Hg3 Se3 Sn1 Te1 in P4mm
functional: LDA
electronic DOS in a window of about ±0.2 eV centered on the Fermi energy: 0.332 states/eV per atom

LuNi2 Laves phase, +1.6% axial strain along [001] at fixed cross-section
functional: PBE
electronic DOS in a window of about ±0.2 eV centered on the Fermi energy: 0.700 states/eV per atom
strain energy: 1.672 meV atom⁻¹
uniaxial stress (tension positive): 2.827 GPa

Co11 Ta5 in P4mm
functional: EAM (force field)
atomic volume: 12.7 Å^3/atom

Ga2Al3As5 in I-4m2, +1.6% biaxial strain in the (001) plane
functional: r²SCAN+D3(BJ)
calculated VBM–CBM gap: 1.41 eV

N11 Si6 Y3 in P4bm, +3% biaxial strain in (001), no Poisson relaxation
functional: MACE-MPA-0+D3(BJ) (machine-learned potential)
strain energy: 24.51 meV atom⁻¹
average in-plane stress (tensile positive): 10.53 GPa

Ta2O5 in Cmmm, +1.6% uniaxial strain along [100]
functional: GLLB-SC
remark: doubtful
electron effective mass m*: 0.54 m_0

Al5 N6 Y1 in P-3m1, P = 12 GPa
functional: LDA
calculated VBM–CBM gap: 0.00 eV

As1 Ga2 P1 in Pmc21, uniaxial strain ε = +1.2% along [010]
functional: PBE
longest Ga bond length in the first coordination shell: 2.495 Å
strain averaged over the two transverse directions: -0.239 %

In1 Se1, nanosheet, uniaxial strain εxx = +4%, x ∥ shortest lattice vector
functional: rSCAN
ionization potential: 5.61 eV

Ge3Hf3N8 in P-6, -3% biaxial strain in the (0001) plane, other dimensions held
functional: TPSS
orientationally averaged effective hole mass (harmonic average): 1.368 m_0

α-GeTe, P = 4.5 GPa
functional: r²SCAN
atomic volume: 25.2 Å^3/atom
experiment: GeTe (Fm-3m) at ambient pressure: volume 27.16 Å³/atom (diffraction)

Ga1 O6 Y3 in Cmc21, uniaxial strain ε = +0.5% along [001]
functional: PBE
calculated minimum direct band gap: 4.024 eV
experiment: unstrained Ga1 O6 Y3 (Cmc21): band gap 5.49 eV (powder, UV-visible absorption)

SnSO4 in Pnma
functional: LDA
atomic volume: 13.1 Å^3/atom
experiment: volume 13.87 Å³/atom (diffraction)

In1 N2 Sc1 in R-3m, P = 2 GPa
functional: HSEsol
calculated VBM–CBM gap: 3.06 eV

Ir1 Pt1 Si2 in Pmn21
functional: PET-OMat-S (machine-learned potential)
E_form: -0.73 eV atom⁻¹

SbSBr in Pnma, +2.25% biaxial strain in the (001) plane, other dimensions held
functional: PET-OMAD-S+D3(BJ) (machine-learned potential)
strain energy: 5.470 meV atom⁻¹
average in-plane stress (tensile positive): 1.504 GPa

Ge5 N8 Sn1 in Pm, biaxially strained by +2.4% in the (001) plane
functional: PBEsol
strain energy: 11.61 meV atom⁻¹
average in-plane stress (tensile positive): 6.021 GPa

Cu3Ti-type Cu3Sn, uniaxial strain ε = -3% along [001]
functional: PET-OMAD-S (machine-learned potential)
strain energy: 3.255 meV atom⁻¹
uniaxial stress (tension positive): -2.583 GPa

half-Heusler ScNiSb
functional: r²SCAN
atomic volume: 18.8 Å^3/atom

Ge3 Ni1 Tb1 in Cmmm
functional: PBE
E_form: -0.58 eV atom⁻¹

CuBiCl4 in C2/m
functional: PBE+D3(BJ)
avg. NN distance at the Bi site (6 neighbors): 2.731 Å

CsSnI2Br in P4/mmm, +0.8% biaxial strain in the (001) plane
functional: LDA
remark: without LO-TO splitting
highest phonon wavenumber at q = 0 (without LO–TO splitting): 77 cm-1

alpha-LiAlO2
functional: LDA (VWN)
orientationally averaged effective hole mass (harmonic average): 1.759 m_0

Ge1 Si1 Sn2 in Pmm2, biaxially strained by +0.5% in the (001) plane
functional: GFN1-xTB (tight binding)
atomic volume: 27.7 Å^3/atom

C2 Nb1 Ta1 in P4/mmm
functional: LDA
atomic volume: 10.8 Å^3/atom

Al4 S1 Se2 Te1 in P3m1, using the Ga4TeSe2S cell parameters
functional: MACE-MPA-0+D3(BJ) (machine-learned potential)
bulk modulus: 26 GPa

HfTaC2 in Cm, -3% biaxial strain in the (001) plane
functional: MACE-MPA-0 (machine-learned potential)
atomic volume: 11.3 Å^3/atom

Ge1 N4 Si1 Zn2 in Pc, biaxially strained by +1% in the (100) plane
functional: PET-OMat-S (machine-learned potential)
strain energy: 2.781 meV atom⁻¹
average in-plane stress (tensile positive): 3.874 GPa

La1 O4 Ta1 in P-4m2
functional: HSE06
calculated minimum direct band gap: 4.181 eV

Ca1 Mg4 Y1 in P-6m2, biaxially strained by +1.6% in the (0001) plane
functional: PBE
remark: doubtful: it includes the strain energy of another functional's geometry
strain energy: -0.313 meV atom⁻¹

Mn1 O6 Ru1 V2 in R3
functional: r²SCAN
atomic volume: 10.1 Å^3/atom

Ag2 Co3 Lu1 in P6/mmm
functional: PBEsol
atomic volume: 15.2 Å^3/atom